Calculated properties

PBEsol gives NbNi2PdSi4 (Pm) (in the unit cell of HfPdNi2Si4) an average distance from each atom to its closest neighbor of 2.363 Å and an average distance from the Nb site to its 14 nearest neighbors of 2.839 Å. LAK gives Rb2SnBr2I2 (I4/mmm) (on the lattice of Rb2GeBr2I2) a directionally averaged hole effective mass (harmonic mean) of 0.114 mₑ. PET-MAD-S 1.6 (machine-learned potential) gives Hg4Mg3Se7 (R3m) a cell volume per atom of 28.3 A^3/atom. RPA@r2SCAN gives AlC3Ge2NSi (Pm) a formation energy of -0.24 eV per atom. PBEsol gives Al4CuIr2 (R-3m) (+0.5% (0001) biaxial strain) a DOS near E_F (about ±0.2 eV) of 0.254 states/eV per atom, an E_strained − E_unstrained of 0.761 meV/atom and a half-trace of the in-plane stress tensor (compression negative) of 1.781 GPa. rev-vdW-DF2 predicts that HfS2Se2V (C2/m) has a formation energy of -1.15 eV per atom. TASK gives antimony pentafluoride (I4/m) a computed energy band gap of 5.46 eV. PET-OMat-S (machine-learned potential) predicts that Ag6Co3Cu6Ru (Pm) (uniaxially strained by +1% along [100], zero transverse strain) has an E_strained − E_unstrained of 0.874 meV/atom and a stress along the uniaxial loading direction (positive for tension) of 1.987 GPa. PBEsol predicts that PdSe2Zr6 (P-62m) has a frequency of the lowest Γ-point optical mode (negative values denote imaginary frequencies) of 92.18 1/cm. r2SCAN predicts that HfLaNO2 (Pmma) (under 2.5 GPa) has a conduction-band effective mass of 0.55 mₑ. r2SCAN predicts that Ca4Hf3O10 (I4/mmm) has a cell volume per atom of 13.7 A^3/atom. r2SCAN gives Sc2Sn2O7 (C2/m) a cell volume per atom of 14.5 A^3/atom. vdW-DF-C09 gives ZnTe (P63/mmc) (started as NiAs type) a DOS near E_F (about ±0.2 eV) of 0.268 states/eV per atom and an average band velocity magnitude at E_F of 5.492 10⁵ m/s. LDA gives pyrite-type MnTe2 (Pa-3) (remark: doubtful: differences from other cells or methods may come from unequal k-meshes, smearings or other settings) a spin polarisation in the vicinity of the Fermi level of -31.38 %. LDA predicts that CoFe (R-3m) has a net magnetic moment μ of 1.54 μ_B/atom. When CoFe (Pm-3m) is measured, the saturation moment per atom is 2.4 μB (nearly complete atomic order). GW (G₀W₀@r2SCAN) predicts that As2KMg4P (P4/mmm) (under 2 GPa) has a computed E_g (direct) of 2.086 eV. GLLB-SC predicts that As3F3Ga4 (Cm) has a conduction-band effective mass of 0.10 mₑ. r2SCAN predicts that triclinic CaGe2O5 (+3% (010) biaxial strain) has an E_strained − E_unstrained of 17.04 meV/atom and a half-trace of the in-plane stress tensor (compression negative) of 8.051 GPa. HSE06 gives Ca3Ge6Mg (Pm) a formation energy of -0.22 eV per atom. r2SCAN+D3(BJ)-ATM gives C16H10ZnN4S4 (C2) (-1% biaxial strain in the (010) plane) a cell volume per atom of 12.0 A^3/atom. rVV10 predicts that C7H10NO5P (P-1) (at 2 GPa) (remark: doubtful) has a conduction-band effective mass of 2.61 mₑ. HSE06 predicts that magnetite (iron(II,III) oxide) (Fd-3m) (+1% strain applied along the [110] axis) has a maximum site-projected spin moment of 4.033 μ_B. In experiments on unstrained Fe3O4 (Fd-3m), the ordered moment is 3.82 μB (single crystal, for Fe, 298 K, A (tetrahedral) site, 1.2% Ti, room temperature uncertain). MS-B86bl predicts that Nd2AlNO3 (I4mm) (remark: doubtful: the cell isn't fully relaxed) has a computed energy band gap of 1.01 eV. HSE06 predicts that Ba2CuO7Si2 (P-421m) (under 2 GPa) has an a-axis lattice constant of 8.271 Å, a unit-cell edge length c of 5.253 Å, a mass density of 4.679 g cm⁻³, an average distance from each atom to its closest neighbor of 1.812 Å, a minimum distance from O to its nearest neighbors of 1.598 Å and a distance from O to its farthest first-shell neighbor of 1.668 Å. Experiment gives Ba2CuO7Si2 (P-421m) at ambient pressure a = 8.284, c = 5.313 Å (diffraction).